Computed values

PET-OMAD-S (machine-learned potential) predicts that zinc germanium nitride in #156 has a volume of 11.5 Å³/atom. When ZnGeN2 (Pna21) is measured, the volume is 11.40 Å³/atom (diffraction).

r2SCAN+rVV10 gives PZT 50/50 in #99 a volume of 13.5 Å³/atom.

GGA-PBEsol predicts that NiPdPtMn3 in #25 (remark: not the ground state) has a volume of 13.7 Å³/atom.

vdW-DF-cx gives alpha-germanium telluride in #160 a volume of 27.7 Å³/atom. Measurements on GeTe (Fm-3m) find a volume of 27.16 Å³/atom (diffraction).

GGA-PBE predicts that NiPdGe2 in #31 (+1% uniaxial strain along [001]) has a volume of 15.3 Å³/atom.

PET-OMAD-S+D3(BJ) (machine-learned potential) predicts that CdHg2S3 in C2 has a volume of 21.3 Å³/atom.

EAM (force field) predicts that hcp Ta in P63/mmc (remark: doubtful: it relaxed to a cell whose proportions differ from the given one's by over 8%) has a volume of 17.7 Å³/atom. Experimentally, Ta (P-421m) has a volume of 18.41 Å³/atom (diffraction).

r2SCAN meta-GGA gives Zn2CdMgS4 in #156 (-1.5% biaxial strain in the (0001) plane) a volume of 21.3 Å³/atom.

GGA-PBEsol predicts that NbZrSi4 in #12 has a volume of 15.5 Å³/atom.

GGA-PBE predicts that Zn4SSe2Te in #42 has a volume of 24.0 Å³/atom.

GGA-PBE predicts that cesium magnesium fluoride in #221 has a volume of 15.4 Å³/atom.

PET-MAD-S 1.6 (machine-learned potential) gives Ge5Si3 in #6 a volume of 21.8 Å³/atom.

GGA-PBE predicts that half-Heusler SnPtMn in #216 has a volume of 20.1 Å³/atom. As measured, it has a volume of 20.48 Å³/atom (diffraction).

CHGNet 0.3.0 (machine-learned potential) gives ZrNb3CN3 in #6 (-1.2% biaxial strain in the (001) plane) a volume of 11.2 Å³/atom.

GGA-PBEsol gives Se in C2/m a volume of 21.9 Å³/atom. When Se (P21/c) is measured, the volume is 30.13 Å³/atom (diffraction).

r2SCAN meta-GGA gives AgRb2I3 in #164 a volume of 41.5 Å³/atom. In experiments on AgRb2I3 (Pnma), the volume is 41.90 Å³/atom (diffraction).